Simulation summary

DD-RSH-CAM predicts that galena (PbS) (Fm-3m) (on the r2SCAN+rVV10 structure) has a calculated direct gap E_g^dir of 0.57 eV. Experiment gives it a smallest direct gap of 0.41 eV (rocksalt, 300 K). G0W0@r2SCAN predicts that Pd₃P₂S₈ (P3̄m1, No. 164) (structure relaxed with r2SCAN+rVV10) has a calculated direct gap E_g^dir of 2.73 eV. G0W0@r2SCAN, plus r2SCAN's shift by spin-orbit coupling predicts that B2 TlCl (structure relaxed with r2SCAN+rVV10) has a calculated direct gap E_g^dir of 3.45 eV. In experiments on it, the smallest direct gap is 3.42 eV. DD-RSH-CAM with spin-orbit coupling gives potassium tantalum oxide (KTaO₃) (Pm3̄m, No. 221) (structure from r2SCAN relaxation) a calculated direct gap E_g^dir of 5.06 eV. Measurements on it find a smallest direct gap of 4.35 eV (single crystal, spectroscopic ellipsometry). r2SCAN0 predicts that ruthenium oxide (RuO₂) (Pa3̄, No. 205) has a calculated direct gap E_g^dir of 2.78 eV. r2SCANh predicts that bixbyite-type Tm₂S₃ (remark: 4f levels left out) has a calculated direct gap E_g^dir of 3.22 eV. HSEsol gives jeppeite (K₂Ti₆O₁₃) (C2/m, No. 12) a calculated direct gap E_g^dir of 4.66 eV. Experiment gives it a band gap of 3.5 eV (powder). r2SCANh predicts that rock-salt CaSe (structure relaxed with r2SCAN+rVV10) has a calculated direct gap E_g^dir of 4.07 eV. Experimentally, it has a smallest direct gap of 4.9 eV (NaCl structure, 2 K, at X). vdW-DF-cx gives antifluorite Na₂Se a calculated direct gap E_g^dir of 2.05 eV. G0W0@r2SCAN gives wurtzite CdSe (P63mc) (on the r2SCAN+rVV10 structure) a calculated direct gap E_g^dir of 1.89 eV. In the lab, it shows a band gap of 1.8 eV (0 K). LAK predicts that chalcopyrite ZnSnP2 (I-42d) has a calculated direct gap E_g^dir of 1.45 eV. Measurements on ZnSnP2 (I-42d) find a band gap of 1.62 eV. HSEsol predicts that SbTeI (C2/m, No. 12) has a calculated direct gap E_g^dir of 1.64 eV.